First-principles data

compound  symmetry  case  functional  remark  result  expt.
ZrTlAg$_3$S$_4$  P-43m  -0.5% (001) biaxial strain  HSE06  -  calculated E$_g$^dir 3.474 eV; reciprocal of the direction-averaged inverse hole effective mass 0.804 m_e; strain energy per atom 0.319 meV per atom; average in-plane normal stress (+ tensile, − compressive) -0.308 GPa  -
americium dioxide  P4$_2$/mnm  -  HSE06  -  magnetic moment per atom 1.67 μB per atom  -
Zn$_3$CdS$_2$Se$_2$  Cmm2  lattice parameters set to PbZn$_3$S$_2$Se$_2$ values  r2SCAN  -  reciprocal of the direction-averaged inverse hole effective mass 0.377 m_e  -
TaLuEu$_2$O$_6$  Fm-3m  -  PBE+U  -  highest spin moment of any atom 6.740 Bohr magnetons  -
α-bismuth  -  +0.75% [1-100]/[11-20] shear strain  WC  -  calculated bandgap 0.00 eV  unstrained Bi (R-3m): smallest direct gap 0.01 eV (0 K, L-point gap of a semimetal, indirect band overlap)
TaK$_2$Br$_6$  Fm-3m  under uniaxial strain of +1.2% in the [110] direction  HSE06  doubtful: the cell isn't fully relaxed  near-Fermi-level density of states (DOS, window half-width ≈ 0.2 eV) 0.538 states/eV per atom; strain energy per atom -3.704 meV per atom; uniaxial stress σ (positive in tension) 0.480 GPa  -
Y3CoAl3Si2  P-62m  +1.5% shear strain between [0001] and [1-100]  r2SCAN+rVV10  -  near-Fermi-level density of states (DOS, window half-width ≈ 0.2 eV) 0.262 states/eV per atom; strain energy per atom 1.420 meV per atom; shear stress τ 1.626 GPa  -
MgBr2  Fm-3m  -  DD-r2SCANH  -  calculated bandgap 3.97 eV  MgBr2 (P-3m1): band gap 8.2 eV
Sn6H18F2N2Pd  C2/m  at 1.5 GPa  rVV10  -  calculated bandgap 1.64 eV  -
carbon diselenide  P4$_2$/mnm  -  vdW-DF-cx  doubtful  effective mass of electrons 1.13 m_e  -
In$_3$AgAs$_2$S$_2$  P-4m2  -  vdW-DF-C09  -  softest optical mode frequency at q = 0 (negative if unstable) 33.43 cm^-1  -
Cr$_7$Ge  Pm-3  -  TM  -  near-Fermi-level density of states (DOS, window half-width ≈ 0.2 eV) 0.831 states/eV per atom  -
Ga3AlN3P  R3m  -0.5% biaxial strain in the (0001) plane  B3PW91  -  calculated bandgap 1.30 eV  -
CrCoS$_2$Br$_2$  -  2D form  LDA  doubtful: the gap is so narrow that the bands may be crossed or inverted  calculated bandgap 0.05 eV  -
Ni$_8$Fe$_3$Mn  Fmmm  -  PBEsol+DMFT  -  largest screened d-shell local moment in the paramagnetic phase 3.144 Bohr magnetons; largest instantaneous d-shell magnetic moment 3.402 Bohr magnetons  -
BaSrHf2O6  Fm-3m  -  r2SCAN  -  calculated E$_g$^dir 4.279 eV  -
Mn$_2$Gd$_2$O$_7$  C2/m  under uniaxial strain of -1.2% in the [100] direction  PET-OMat-S (machine-learned potential)  -  strain energy per atom 0.605 meV per atom; uniaxial stress σ (positive in tension) -1.034 GPa  -
Sn$_2$ZrS$_6$  P-3m1  lattice parameters set to ZrSn$_2$Se$_6$ values  r2SCAN+D3(BJ)  -  G$_{VRH}$ 14.25 GPa; Young's modulus E in the Hill approximation 32.07 GPa; elastic modulus C$_{11}$ 94.97 GPa; elastic modulus C$_{12}$ 18.23 GPa; elastic modulus C$_{13}$ -1.32 GPa  -
bismuth oxysulfide  Pnnm  +1% (100) biaxial strain  r2SCAN  -  effective mass of electrons 0.22 m_e  -
Bi$_2$Ge$_3$O$_9$  P6$_3$/m  -1.2% (11-20) biaxial strain  HSE06+D3(BJ)  -  calculated bandgap 4.45 eV  -
beta-indium monoselenide  -  P63/mmc starting geometry  DD-r2SCANH  -  calculated E$_g$^dir 1.551 eV  band gap 1.34 eV (single crystal, 17 K, optical absorption edge)
Cu$_2$Co$_2$Ti$_3$  I4/mmm  external pressure of 9 GPa  MACE-MPA-0 (machine-learned potential)  -  V/N 13.0 Å3/atom  -
InAgSeTe  R3m  -1.2% (0001) biaxial strain  LAK  -  near-Fermi-level density of states (DOS, window half-width ≈ 0.2 eV) 0.230 states/eV per atom; average Fermi velocity 3.125 10⁵ m/s  -
C34H20F4O2  P-1  at 3 GPa  HISS  doubtful  reciprocal of the direction-averaged inverse hole effective mass 1.468 m_e  -